Measurements on MnFe2Si (Fm-3m) find a saturation moment per atom of 0.4625 μB (2 K, spontaneous magnetization).
Task: estimate the DFT (LDA) result for Heusler MnFe2Si (remark: not the ground state).
Answer: net magnetic moment μ 0.75 μB per atom

Q: What does DFT-PBE give for KNaGeAs2 (Ima2) (-1% biaxial strain parallel to (001))?
A: The calculated band-gap energy is 0.70 eV.

In the lab, unstrained YN (Fm-3m) shows a smallest direct gap of 1.45 eV (powder, optical absorption edge).
Q: What does DFT-r2SCAN give for rock-salt YN (Fm-3m) (+0.8% uniaxial strain along [110])?
A: The calculated minimum direct energy gap is 0.985 eV.

Q: What does MS2 give for ZrC (P63mc) (remark: doubtful)?
A: The DOS near E_F (about ±0.2 eV) is 0.058 states/eV per atom.

Q: What does DFT-PBEsol give for GaAl3As4 (Amm2) (+2.4% equibiaxial strain in (100), other strain components zero) (remark: doubtful)?
A: The energy relative to the unstrained structure is 13.35 meV/atom.

Task: estimate the HSE06@PBE result for KMgAs (P4/nmm) (+3% biaxial strain parallel to (100)).
Answer: calculated minimum direct energy gap 1.482 eV

Task: estimate the PET-OMat-S (machine-learned potential) result for Ta4Nb3C7 (R-3m) (+2% biaxial strain in the (0001) plane).
Answer: energy relative to the unstrained structure 13.67 meV/atom and half-trace of the in-plane stress tensor (compression negative) 9.628 GPa

Q: What does DFT-PBEsol give for wurtzite-derived MgGeN2 (+1% biaxial strain parallel to (001))?
A: The atomic volume is 11.9 Å³ per atom.

Q: What does DFT-PBEsol give for La4AgAuCu2Se8 (P2) (+3% uniaxial strain along [010])?
A: The cell parameter a is 7.551 Å, the cell parameter along the b axis is 6.628 Å, the c-axis length is 7.553 Å, the ρ is 7.114 g/cm³, the avg. NN distance r_NN is 2.601 Å and the shortest Cu–neighbor distance in the first coordination shell is 2.394 Å.

Q: What does DFT-PBEsol give for VNbS4 (Cmmm)?
A: The E_form is -0.89 eV/atom.

Q: What does DFT-HSE06 give for Cu2InGaO4 (P-3m1) (-1.2% uniaxial strain along [1-100])?
A: The calculated band-gap energy is 1.87 eV.

Task: estimate the DFT-PBEsol result for VTaC2 (P4/mmm).
Answer: cell parameter a 3.056 Å, c-axis length 4.303 Å, ρ 10.57 g/cm³ and avg. NN distance r_NN 2.152 Å

Experiment gives NbN (hexagonal epsilon, P63/mmc) a bulk modulus of 373 GPa (ceramic, 300 K, ultrasonic measurements).
Q: What does DFT-r2SCAN give for anti-NiAs-type NbN (NiAs-type input structure)?
A: The bulk elastic modulus is 323 GPa.

Q: What does DFT-PBEsol give for BaPbHf2O6 (P4/mmm) (-0.8% biaxial strain parallel to (001))?
A: The cell parameter a is 4.099 Å, the c-axis length is 8.293 Å, the ρ is 9.505 g/cm³, the avg. NN distance r_NN is 2.224 Å, the shortest O–neighbor distance in the first coordination shell is 2.049 Å and the longest O–neighbour distance in the first coordination sphere is 2.095 Å.

Q: What does DFT-PBEsol give for Cu4In3Sn (Pmm2) (+1% uniaxial strain along [100])?
A: The atomic volume is 17.7 Å³ per atom.

Q: What does SCAN give for B3P2N (Cmc21)?
A: The calculated minimum direct energy gap is 2.169 eV.